BaC2 (R-3m) / r²SCAN / theoretical least direct gap: 2.57 eV
LiCrB2O5(OH) (P-1) / r2SCAN+U (remark: the magnetic order is undecided) / net moment: 0.18 μB/atom
tetragonal gallium silicide Ga8Si (No. 86) / r²SCAN / volume: 19.1 Å³/atom
orthorhombic hafnium(IV) nitride (No. 62) / r²SCAN / theoretical band gap: 1.37 eV; vs lab value: Hf3N4 (I-43d): band gap 1.8 eV (at an unstated temperature, by x-ray absorption and emission)
(100) orthorhombic silver bismuth sulfide AgBiS surface (No. 62) / r2SCAN+rVV10 / surface energy: 0.43 J/m2
monoclinic cobalt niobium telluride Co2NbTe6 (No. 12) / r2SCAN+rVV10 / volume: 23.9 Å³/atom
orthorhombic CoNi2Sn2 intermetallic (No. 62), double counting: fixed, bands: pbesol, kelvin: 600 / PBEsol+DMFT at 600 K with a fixed double counting, paramagnetic / paramagnet's gap by DMFT: 0.0 eV / mass enhancement by DMFT: 1.48 / electronic heat capacity coefficient γ by DMFT, per formula unit: 15.0 mJ/(mol K²) / paramagnet's largest lasting local moment along one axis by DMFT: 0.27 μB / largest instantaneous local moment along one axis by DMFT: 1.40 μB
monoclinic Li2Sc4HfV2N8 (No. 7) / r²SCAN / largest atomic moment: 1.30 μB / magnetisation: 0.10 T / size of the spin polarisation at Fermi level: 10 % / lead of parallel spins over the best other order: -32 meV per magnetic atom
cubic titanium tin nitride Ti3SnN (No. 221), double counting: fixed, bands: r2scan, kelvin: 600 / r2SCAN+DMFT at 600 K with a fixed double counting, paramagnetic / paramagnet's gap by DMFT: 0.0 eV / mass enhancement by DMFT: 1.45 / electronic heat capacity coefficient γ by DMFT, per formula unit: 41.3 mJ/(mol K²) / paramagnet's largest lasting local moment along one axis by DMFT: 0.42 μB
monoclinic YSe2F (No. 11) / r2SCAN+rVV10 / density: 4.87 g/cm³ / cohesive energy: 4.93 eV/atom
NiFeHfO5 (Pbam) / r2SCAN+U / energy of formation: -2.18 eV/atom
monoclinic indium oxide (No. 14) / r²SCAN / density: 6.94 g/cm³ / cohesive energy: 4.45 eV/atom; vs lab value: In2O3 (Ia-3): cohesive energy 4.49 eV per atom; In2O3 (bixbyite, Ia-3): density 7.12 g/cm³ (theoretical density from X-ray cell)
monoclinic SnIrTeSe6 (No. 10) / r2SCAN+rVV10 / net moment: 0.00 μB/atom
monoclinic gold iridium oxide Au2IrO3 (No. 12) / r²SCAN (remark: the magnetic order is undecided) / largest atomic moment: 0.12 μB / magnetisation: 0.01 T / size of the spin polarisation at Fermi level: 24 % / lead of parallel spins over the best other order: 2 meV per magnetic atom
orthorhombic yttrium titanium nitride YTi3N5 (No. 52) / r²SCAN / volume: 10.7 Å³/atom
(101) tetragonal CsBC2O6 surface (No. 122) / r²SCAN / surface energy: 0.41 J/m2